Calculations on a free-standing 2D crystal of VNi3Te8 (C2/m, no. 12) (1 ML) with r2SCAN+rVV10 yield a net moment of 0.16 μB/atom.

Calculations on the (001) face of KMnS2 (C2/c, no. 15) (film thickness 12.2 Å) with RPBE+U yield a net moment of 1.00 μB/atom.

Calculations on MnFeGe4 (I422) with DFT (PBEsol) yield a net moment of 0.41 μB/atom.

With DFT (PBEsol), we obtain for the (110) surface of FeAl (Pm-3m) (6.0 Å film) a net moment of 0.77 μB/atom.

Calculations on the (110) surface of CoCuAl2 (P4/mmm) (4.0 Å film) with DFT (PBEsol) yield a net moment of 0.16 μB/atom.

Calculations on the (110) face of L10 iron palladium (P4/mmm, no. 123) (film thickness 9.6 Å) with AM05 yield a net moment of 1.72 μB/atom.

With DFT (PBEsol), we obtain for CoLiO4 (Cmmm) a net moment of 0.03 μB/atom.

Calculations on a film, in (100) orientation, of CoFe (with a thickness of about 8 Å) with DFT-LDA yield a net moment of 2.22 μB/atom.

Calculations on CdNi2Br6 (C2/m) with rev-vdW-DF2 yield a net moment of 0.44 μB/atom.

Calculations on the (010) face of Fe3Ni2 (Fmmm, no. 69) (film thickness 3.8 Å) with DFT (PBEsol) yield a net moment of 1.95 μB/atom.

With DFT (PBE), we obtain for the (11-20) surface of NiFe (R-3m) (6.2 Å film) a net moment of 1.76 μB/atom.

With DFT (PBE), we obtain for a film, in (001) orientation, of Fe (iron) (around 7 angstroms thick, outermost iron swapped out for titanium) (remark: doubtful) a net moment of 0.83 μB/atom.

With DFT (PBEsol), we obtain for the (100) surface of MnZnF2Cl2 (Cmmm) (13.6 Å film) a net moment of 0.83 μB/atom.

With DFT-LDA, we obtain for Lu2Fe3NiB4C2 (C222, no. 21) a net moment of 0.30 μB/atom.

Calculations on a film, in (100) orientation, of Li2VAlO4 (~10 Å thick, indexed on the ordered crystal's axes, outermost V replaced by Cr) with DFT (PBEsol) yield a net moment of 0.30 μB/atom.

With DFT (PBEsol), we obtain for FeCoPtNi (Cm, no. 8) a net moment of 1.32 μB/atom. In the lab, Fe0.25Co0.25Ni0.25Pt0.25 (alloy, Fm-3m) shows a saturation moment per atom of 1.464 μB (magnetization isotherm at 50 K).

With DFT (PBE), we obtain for MoRu3 (Fm-3m) a net moment of 0.56 μB/atom.

Calculations on Mn3NiTi2O8 (R-3m, no. 166) with DFT-LDA (remark: not the ground state) yield a net moment of 1.04 μB/atom.

With HSE06@PBE, we obtain for a free-standing 2D crystal of α-molybdenum trichloride (C2/m, no. 12) (2 layers thick) a net moment of 0.25 μB/atom.

Calculations on the (100) surface of CoCu2 (C2/m) (18.4 Å film) with r2SCAN meta-GGA yield a net moment of 0.59 μB/atom.

Calculations on the (11-20) surface of CoPd (P-6m2) (7.9 Å film) with DFT (PBE) yield a net moment of 1.13 μB/atom.

Calculations on the (0001) face of Fe3Co2 (R-3m, no. 166) (film thickness 4.1 Å) with r2SCAN meta-GGA yield a net moment of 2.45 μB/atom.

With DFT (PBEsol), we obtain for a film, in (111) orientation, of Au (gold) (around 7 angstroms thick, outermost gold swapped out for nickel) a net moment of 0.45 μB/atom.

Calculations on the (100) face of perovskite calcium ruthenium trioxide (film thickness 11.1 Å) with HSE06 hybrid DFT yield a net moment of 0.40 μB/atom.